Simulation summary

Formula & Symmetry & System & Functional & Remark & Volume [Å³ per atom] & experimental value \\
\hline
Pb$_3$ZnSnS$_5$ & R3m, No. 160 & - & AM05 & - & 23.7 & - \\
Ga$_4$NP$_2$As & P3m1, No. 156 & P3m1 order with 30% unlike pairs & PET-OMAD-S (machine-learned potential) & - & 18.4 & - \\
LaLuCu$_2$O$_6$ & R32, No. 155 & - & SevenNet-l3i5 (machine-learned potential) & - & 11.2 & - \\
AgCu & P4/mmm, No. 123 & +1% uniaxial strain along [100] & r2SCAN meta-GGA & - & 14.5 & - \\
La2Ni4ZnAl3 & P-4m2 & - & DFT (PBEsol) & - & 17.1 & - \\
alpha-lithium iodate & - & -1% uniaxial strain along [0001] & DFT (PBEsol) & - & 12.7 & unstrained LiIO3 (P63): volume = 13.44 Å³/atom (diffraction) \\
Sr2NbN3 & C2/c & +1% biaxial strain in the (001) plane & SevenNet-0+D3(BJ) (machine-learned potential) & - & 17.7 & - \\
RuPt$_2$Ni$_2$Ga$_5$ & P4mm, No. 99 & at 6 GPa & SevenNet-l3i5 (machine-learned potential) & - & 13.4 & - \\
SrZnGe$_2$O$_6$ & R$\bar{3}$, No. 148 & - & DFT (PBEsol) & - & 13.2 & - \\
Fe2Au5Si & Pbam & - & r2SCAN+rVV10 & not the ground state & 15.9 & - \\
CrPd$_5$Te & P4/mmm, No. 123 & - & r2SCAN meta-GGA & - & 16.9 & - \\
HgIn4Sb4Se & R3m & - & PET-OMat-S (machine-learned potential) & - & 35.6 & - \\
FePtPd3Ni3 & Pmm2 & - & EAM (force field) & - & 13.0 & - \\
Ge$_5$Si$_8$C & R3m, No. 160 & - & MACE-MPA-0 (machine-learned potential) & - & 20.0 & - \\
HfSn$_2$Te$_6$ & C2/m, No. 12 & - & rev-vdW-DF2 & - & 31.2 & - \\
gadolinium(III) oxide & P6$_3$/mmc, No. 194 & - & MACE-MPA-0+D3(BJ) (machine-learned potential) & - & 15.9 & Gd2O3 (Ia-3): volume = 15.70 Å³/atom (diffraction) \\